crystal; symmetry; system; functional; remark; result; measured
EuFe2As2; I4/mmm; -; PW91; -; maximum atom-resolved spin moment 6.659 Bohr magnetons; ordered moment = 6.8 μB (for Eu, in the orthorhombic phase that it takes on cooling)
Na2 Ni3 O8 V1; Pc, #7; -; PBE+U; -; maximum atom-resolved spin moment 1.240 Bohr magnetons; -
C3 Mn2 Ti5; R3̄m, #166; -; DFT-PBE; -; maximum atom-resolved spin moment 3.200 Bohr magnetons; -
Ge8 Ni17 Sr5; Amm2, #38; -; DFT-PBE; -; maximum atom-resolved spin moment 0.000 Bohr magnetons; -
Cd1 F6 Fe1 K1; Imma, #74; -; PBE+U; -; maximum atom-resolved spin moment 4.410 Bohr magnetons; -
Al4 Fe1 Hg1 Se8; F4̄3m, #216; +2.25% biaxial strain in the (001) plane; DFT-PBEsol; -; "maximum atom-resolved spin moment 3.251 Bohr magnetons; ΔE vs. the undeformed cell 4.915 meV atom⁻¹; mean in-plane stress σ_∥ (positive = tensile) 1.614 GPa"; -
Te2 Ti1; Pa3̄, #205; on the lattice of HfTe2; DFT-r2SCAN; -; maximum atom-resolved spin moment 1.440 Bohr magnetons; -
Eu2Ni3Al5; Ibam; -; PBE+U; -; maximum atom-resolved spin moment 6.690 Bohr magnetons; -
murashkoite (FeP); -; +3% biaxial strain in the (010) plane; vdW-DF-C09; -; maximum atom-resolved spin moment 0.599 Bohr magnetons; unstrained FeP (MnP-type orthorhombic, helimagnetic, Pnma): ordered moment = 0.46 μB (for Fe, neutron diffraction)
Cr4GeO8; C2/m; -; PBE+U; -; maximum atom-resolved spin moment 2.980 Bohr magnetons; -
Cr5 Fe7 Y1; Imm2, #44; -; DFT-PBE; -; maximum atom-resolved spin moment 1.970 Bohr magnetons; -
Mo1 Re1 Te4; P6̄m2, #187; -; rev-vdW-DF2; doubtful; maximum atom-resolved spin moment 0.374 Bohr magnetons; -
Zr6Mn7Ga8Sn8; I4/mmm; -; DFT-PBE; -; maximum atom-resolved spin moment 3.000 Bohr magnetons; -
CrBr3; -; sheet, +0.5% biaxial strain in its plane; DFT-PBE; -; "maximum atom-resolved spin moment 2.780 Bohr magnetons; ΔE vs. the undeformed cell 0.122 meV atom⁻¹; mean in-plane stress (σ_xx + σ_yy)/2 (negative in compression) 0.194 N/m"; -
Bi2 Mn2 O7; C2/m, #12; -; PBE+U; -; maximum atom-resolved spin moment 4.420 Bohr magnetons; -
Mn3 O6 Te1; R3̄, #148; -1% biaxial strain in the (0001) plane; DFT-PBE; not the ground state; "maximum atom-resolved spin moment 4.456 Bohr magnetons; ΔE vs. the undeformed cell 1.565 meV atom⁻¹; mean in-plane stress σ_∥ (positive = tensile) -1.823 GPa"; -
Eu1 Gd2 O3; Imm2, #44; +4.5% uniaxial strain along [100]; HSE03; -; maximum atom-resolved spin moment 6.823 Bohr magnetons; -
Eu7 Ge10 Hg4 Li4; Cmmm, #65; -; PBE+U; -; maximum atom-resolved spin moment 6.740 Bohr magnetons; -
Hf2 K1 O6 Ti1; Amm2, #38; -; SCAN; -; maximum atom-resolved spin moment 0.904 Bohr magnetons; -
Fe1 Ir1 P1; Amm2, #38; -2% biaxial strain in the (001) plane; DFT-PBE; -; "maximum atom-resolved spin moment 2.364 Bohr magnetons; ΔE vs. the undeformed cell 7.695 meV atom⁻¹; mean in-plane stress σ_∥ (positive = tensile) -4.838 GPa"; -
Ba1 F4 Fe1; Cmc2₁, #36; spins alternating (001) planes; DFT-PBE; -; "maximum atom-resolved spin moment 3.529 Bohr magnetons; ΔE relative to the FM-initialized calculation -11.29 meV per Fe atom"; Ba1 F4 Fe1 (Cmc21): ordered moment = 4.2 μB (for Fe)
Hf1 O4 V1; Cm, #8; -; DFT-PBEsol; doubtful; maximum atom-resolved spin moment 0.990 Bohr magnetons; -
Fe3 Li3 O8 Pt1; R3̄m, #166; -; LDA+U; not the ground state; maximum atom-resolved spin moment 4.159 Bohr magnetons; -
Co1 O6 Pb3 Rh1; C2/c, #15; -; PBE+U; -; maximum atom-resolved spin moment 2.590 Bohr magnetons; -
Ni1 O1; Fm3̄m, #225; -; DFT-r2SCAN; not the ground state; maximum atom-resolved spin moment 1.695 Bohr magnetons; ordered moment = 2 μB (rock salt, for Ni)
O8 Ta1 Ti3; P2/m, #10; on the lattice of Ti3VO8; DFT-r2SCAN; -; maximum atom-resolved spin moment 0.154 Bohr magnetons; -
Co3AuSb8; R-3; -; DFT-PBE; -; maximum atom-resolved spin moment 0.000 Bohr magnetons; -
B3 Ni1 Pt6; Cm, #8; -; DFT-PBE; -; maximum atom-resolved spin moment 0.000 Bohr magnetons; -
Na4CuMnF8; P4/mmm; -; DFT-r2SCAN; -; maximum atom-resolved spin moment 4.560 Bohr magnetons; -
Ag1 Fe1 O2; Cmcm, #63; -; vdW-DF-C09; -; maximum atom-resolved spin moment 3.717 Bohr magnetons; -
O5 Ta1 V1; Pnma, #62; -; PBE+U; -; maximum atom-resolved spin moment 0.000 Bohr magnetons; -
MnPTe3; C2; -; r²SCAN0; -; maximum atom-resolved spin moment 3.985 Bohr magnetons; -